Task: estimate the r2SCAN+rVV10 result for LiSi7S [P-3m1].
Answer: V/N 19 Å³/atom

Measurements on KIO2F2 (Pca21) find a volume of 17.53 Å³/atom (diffraction).
Q: What does r²SCAN give for KIO2F2 [P-4]?
A: The V/N is 18 Å³/atom.

Q: What does r²SCAN give for ErRe₂SiC [Cmcm, orthorhombic]?
A: The G-modulus is 83 GPa and the Young modulus is 222 GPa.

Q: What does r²SCAN give for Cs₇AuC₅₈ [P2/m, monoclinic] (wavelength: 633, thickness: 10)?
A: The CIELAB red–green component is 35, the yellowness (b*) is -1, the chroma √(a*² + b*²) is 35, the planar-surface αs is 60 %, the T_vis (daylight, 10 nm thick film) is 93 % and the width of the photon-energy range with indefinite permittivity is 1.21 eV.

Task: estimate the r²SCAN result for cesium tin fluoride [R3m, rhombohedral].
Answer: heat of formation -2.7 eV/atom

Q: What does GGA-PBE give for NiGa2 [Fm-3m] (wavelength: 800, thickness: 10)?
A: The minimum plasma frequency over polarization directions is 8.16 eV, the spectral reflectance at 800 nm is 78 %, the −ε1/ε2 at 800 nm is 1.61, the CIELAB lightness is 76, the CIELAB red–green component is 7 and the yellowness (b*) is -14.

Task: estimate the GGA-PBE result for CsBiSn₂O₆ [P4/mmm, tetragonal].
Answer: V/N 18 Å³/atom

When CoPt (phase not stated) is measured, the density is 15.7 g/cm³ (X-ray density).
Task: estimate the r²SCAN result for L10 CoPt [P4/mmm, tetragonal].
Answer: mass density 15.79 g/cm3, energy relative to competing phases 3 meV atom⁻¹, atomisation energy per atom 5.34 eV/atom and density of states at the Fermi level 0.70 per eV per atom

Q: What does r2SCAN+rVV10 give for Cu₄HfS₄ [I4̄2m, tetragonal]?
A: The ε(0) is 9.

Task: estimate the r2SCAN+rVV10 result for rammelsbergite (nickel diarsenide).
Answer: heat of formation -0.3 eV/atom

Q: What does r²SCAN give for MnNiAl2 [P4/mmm]?
A: The heat of formation is -0.5 eV/atom.

In experiments on GeI2 (P-6m2), the volume is 32.94 Å³/atom (diffraction).
Task: estimate the r2SCAN+D4 result for germanium diiodide [P6₃/mmc, hexagonal].
Answer: V/N 36 Å³/atom